Simulation summary

When rhombohedral fluorine [R-3m, No. 166] (under an applied pressure of 2 GPa) is calculated with HSE06+D3 (remark: doubtful: two programs disagree under rVV10), the calculated smallest direct gap is 5.753 eV and the hole mass (harmonic mean over directions) is 3.847 m_e.

When Sn3Cd3Se2Te4 [Cm] is calculated with rev-vdW-DF2, the energy of formation is -0.3 eV per atom.

When hexagonal BaZrAs2 [P63/mmc, No. 194] (+1% isotropic strain within the (10-10) plane) is calculated with HSE06, the density of states within about 0.2 eV of the Fermi level is 0.100 states/eV per atom.

When Fe4Pd3Ni [I4/mmm] is calculated with SOGGA11, the net moment is 1.6 μB per atom.

We ran LDA+U on monoclinic hafnium germanate [Cm, No. 8] and found that its calculated band gap is 2.9 eV.

Experimentally, unstrained PdCu3 (Pm-3m) has a volume of 12.56 Å³/atom (diffraction). When Cu3Au-type PdCu3 (uniaxial strain ε = -2% along [111]) is calculated with WC, the volume is 12 Å³ per atom.

Measurements on FeGaO3 (orthorhombic Pna21) find a band gap of 2.2 eV (powder, 300 K, UV-vis diffuse reflectance). When hexagonal gallium ferrite [P63/mmc, No. 194] is calculated with HSE06, the calculated band gap is 3.1 eV.

We ran mTASK on monoclinic ordered Ca2AlGeAs0.5P0.5 [Pm, No. 6] and found that its mean electron mass is 0.29 electron masses.

We ran r2SCAN on orthorhombic lead thiosilicate [Ama2, No. 40] and found that its energy of formation is -0.7 eV per atom.

We ran MS1 on orthorhombic Ga4SnSb2Te [Fmm2, No. 42] (+0.8% isotropic strain within the (001) plane) and found that its calculated band gap is 0.0 eV.

When cubic AuGeSb [F-43m, No. 216] (uniaxial strain ε = +1% along [110]) is calculated with r2SCAN, the density is 9.247 g/cm³, the mean distance to the nearest neighbour is 2.824 Å, the shortest distance from Au to its first shell of neighbours is 2.821 Å, the longest distance from Au to its first shell of neighbours is 2.853 Å and the mean transverse strain is -0.433 %.

We ran PBEsol on orthorhombic CaMgTi4O10 [Amm2, No. 38] (uniaxial strain ε = -1% along [001]) and found that its hole mass (harmonic mean over directions) is 2.295 m_e, its energy relative to the unstrained cell is 0.425 meV/atom and its uniaxial stress, positive in tension is -0.985 GPa.